Calculated properties

At the r2SCAN+D3(BJ) level, BiSb5SeTe8 [#1] shows a calculated widest band gap in the vicinity of the Fermi level of 0.441 eV and a calculated HOMO-LUMO gap of 0.441 eV. According to r2SCAN+D3(BJ), Ge substituting for B in a sheet of AgBSe2 (1 in 8) has a calculated widest band gap in the vicinity of the Fermi level of 0.983 eV and a calculated HOMO-LUMO gap of 0.433 eV. When undoped AgAlTe2 (I-42d) is measured, the band gap is 2.27 eV (300 K, room-temperature measurement quoted from Tell et al.). According to HSE, a substitutional Zn impurity at the Ag site (ZnAg) in chalcopyrite silver aluminium telluride (1-in-8 replacement) has a calculated widest band gap in the vicinity of the Fermi level of 1.756 eV and a calculated HOMO-LUMO gap of 0.000 eV. According to HSE03, a substitutional Hf impurity at the Ag site (HfAg) in silver tetracyanoborate [#215] (1-in-4 replacement) has a calculated widest band gap in the vicinity of the Fermi level of 3.527 eV, a net spin magnetisation per cell of 1 μB and a highest spin moment of any atom of 0.420 μB. At the HSE12s level, a substitutional Ta impurity at the Ti site (TaTi) in cobalt orthotitanate [#74] (1-in-4 replacement) (remark: not the ground state; doubtful) shows a calculated widest band gap in the vicinity of the Fermi level of 1.490 eV, a calculated HOMO-LUMO gap of 0.935 eV, a net spin magnetisation per cell of 23 μB and a highest spin moment of any atom of 2.751 μB. Experiment gives undoped ScNbO4 (monoclinic wolframite-type, P2/c) a band gap of 4.8 eV (powder, UV-vis diffuse reflectance). According to HSE12s, a substitutional Ru impurity at the Sc site (RuSc) in wolframite-type scandium niobate [#13] (1-in-4 replacement) has a calculated widest band gap in the vicinity of the Fermi level of 2.760 eV, a calculated HOMO-LUMO gap of 2.760 eV, a net spin magnetisation per cell of 1 μB and a highest spin moment of any atom of 0.746 μB. When undoped YCuOSe (P4/nmm) is measured, the optical gap is 2.58 eV (polycrystal, bulk sample). According to GW (G0W0@PBEsol), a substitutional Li impurity at the Cu site (LiCu) in YCuOSe [#129] (1-in-8 replacement) has a calculated widest band gap in the vicinity of the Fermi level of 2.217 eV and a calculated HOMO-LUMO gap of 2.217 eV. According to r2SCAN+rVV10, a neutral Cs-site vacancy (VCs) in Cs2TiBr5I [#107] (36-site supercell) has a calculated widest band gap in the vicinity of the Fermi level of 1.414 eV and a calculated HOMO-LUMO gap of 0.000 eV. According to r2SCAN0, a neutral Pt-on-Zr antisite defect (PtZr) in ZrPtSSe3 [#6] (24-site supercell) has a calculated widest band gap in the vicinity of the Fermi level of 1.631 eV and a calculated HOMO-LUMO gap of 1.631 eV. In the lab, undoped SiC (phase not stated) shows a band gap of 2.3 eV (298 K, one of two polymorphs). At the GGA-PBEsol level, a substitutional Rh impurity at the Si site (RhSi) (site 5 of 5) in silicon carbide [#156] (1-in-20 replacement) (remark: doubtful) shows a calculated widest band gap in the vicinity of the Fermi level of 0.610 eV. At the HSE level, a substitutional Te impurity at the Zr site (TeZr) (8-fold site) in Zr3GeO8 [#121] (1-in-6 replacement) shows a calculated widest band gap in the vicinity of the Fermi level of 4.362 eV and a calculated HOMO-LUMO gap of 4.362 eV. Experiment gives GaP0.75As0.25 (alloy, F-43m) a band gap of 2.12 eV (300 K, indirect, single-crystal epitaxial film, optical measurement). According to r²SCAN, Ga4P3As [#17] has a calculated widest band gap in the vicinity of the Fermi level of 1.719 eV and a calculated HOMO-LUMO gap of 1.719 eV. At the HSE06+D3(BJ) level, In3GaSe4 [#1] shows a calculated widest band gap in the vicinity of the Fermi level of 1.256 eV and a calculated HOMO-LUMO gap of 1.256 eV. At the HSE level, a substitutional Cd impurity at the In site (CdIn) (site 1 of 2) in In4GaAlAs6 [#21] (1-in-8 replacement) shows a calculated widest band gap in the vicinity of the Fermi level of 0.679 eV and a calculated HOMO-LUMO gap of 0.000 eV. At the HSE level, In6GaAlN8 [#8] shows a calculated widest band gap in the vicinity of the Fermi level of 1.270 eV and a calculated HOMO-LUMO gap of 1.270 eV. According to HSE, a substitutional Ti impurity at the Al site (TiAl) (site 1 of 3) in GaAl3Sb4 [#9] (1-in-12 replacement) (remark: doubtful) has a calculated widest band gap in the vicinity of the Fermi level of 1.316 eV and a calculated HOMO-LUMO gap of 1.316 eV. In experiments on KLaS2 (R-3m), the band gap is 3.82 eV (doped, band edge in photoluminescence excitation). According to evGW@r2SCAN, a substitutional Bi impurity at the La site (BiLa) in potassium lanthanum sulfide [#166] (1-in-7 replacement) has a calculated widest band gap in the vicinity of the Fermi level of 5.160 eV and a calculated HOMO-LUMO gap of 5.160 eV. According to HSE, a neutral Te-on-S antisite defect (TeS) in Cd2STe [#122] (40-site supercell) has a calculated widest band gap in the vicinity of the Fermi level of 1.601 eV and a calculated HOMO-LUMO gap of 1.601 eV. At the HSE level, In5Al3As8 [#8] shows a calculated widest band gap in the vicinity of the Fermi level of 1.147 eV and a calculated HOMO-LUMO gap of 1.147 eV. At the r2SCAN+rVV10 level, S substituting for O (4-fold site) in Ba2LaTaO6 [C2/m] (16.7% S) shows a calculated widest band gap in the vicinity of the Fermi level of 3.270 eV and a calculated HOMO-LUMO gap of 3.270 eV. According to HSE, Cu substituting for Zn in ZnAl2Se3Te [P1] (1 in 5) has a calculated widest band gap in the vicinity of the Fermi level of 2.041 eV, a calculated HOMO-LUMO gap of 0.653 eV, a net spin magnetisation per cell of 1 μB and a highest spin moment of any atom of 0.276 μB. At the DD-RSH-CAM level, a substitutional Ga impurity at the Al site (GaAl) in cubic double perovskite strontium aluminum niobate (1-in-4 replacement) shows a calculated widest band gap in the vicinity of the Fermi level of 5.930 eV and a calculated HOMO-LUMO gap of 5.930 eV. According to HISS, a substitutional F impurity at the S site (FS) (next to 3 Cr) in SrCuCrS3 [#11] (8.33% F substitution) has a calculated widest band gap in the vicinity of the Fermi level of 1.111 eV, a calculated HOMO-LUMO gap of 0.330 eV, a net spin magnetisation per cell of 13 μB and a highest spin moment of any atom of 3.388 μB. At the DFT-LDA level, a substitutional Si impurity at the P site (SiP) (site 4 of 6) in In6AlP6As [#1] (1-in-12 replacement) shows a calculated widest band gap in the vicinity of the Fermi level of 0.401 eV and a calculated HOMO-LUMO gap of 0.000 eV. At the GGA-PBEsol level, BaPd2S4 [#11] shows a calculated widest band gap in the vicinity of the Fermi level of 0.862 eV and a calculated HOMO-LUMO gap of 0.862 eV. At the r2SCAN0 level, CsRbAuP [#38] shows a calculated widest band gap in the vicinity of the Fermi level of 2.127 eV and a calculated HOMO-LUMO gap of 2.127 eV. According to r²SCAN, Ta4Pt5Ge5 [#1] has a calculated widest band gap in the vicinity of the Fermi level of 1.273 eV and a calculated HOMO-LUMO gap of 1.273 eV. According to HSE, P substituting for Sb (next to 3 Ga and 1 In) in InGa5Sb6 [P2] (1 in 12) has a calculated widest band gap in the vicinity of the Fermi level of 0.523 eV and a calculated HOMO-LUMO gap of 0.523 eV. Measurements on In0.75Ga0.25P (P63mc) find a band gap of 1.6 eV (nanostructure, 10 K, photoluminescence assigned to band-to-band emission). At the HSE level, In3GaP4 [P-4m2] shows a calculated widest band gap in the vicinity of the Fermi level of 1.542 eV and a calculated HOMO-LUMO gap of 1.542 eV. According to HISS, NaNb3O8 [Pmmn] has a calculated widest band gap in the vicinity of the Fermi level of 4.935 eV and a calculated HOMO-LUMO gap of 4.935 eV. At the DSH level, a neutral Si vacancy (site 2 of 2) in ZrTiPt2Si2 [P-4m2] (48-atom cell) shows a calculated widest band gap in the vicinity of the Fermi level of 0.611 eV and a calculated HOMO-LUMO gap of 0.369 eV. According to HSE06+D3(BJ), InSe3 [#1] has a calculated widest band gap in the vicinity of the Fermi level of 1.441 eV and a calculated HOMO-LUMO gap of 1.441 eV.